We ran PET-MAD-S 1.6 (machine-learned potential) on ZnTe in P6422 (+0.75% uniaxial strain along [0001]) and found that its atomic volume is 26 Å³/atom. In the lab, unstrained ZnTe (F-43m) shows a volume of 28.22 Å³/atom (diffraction).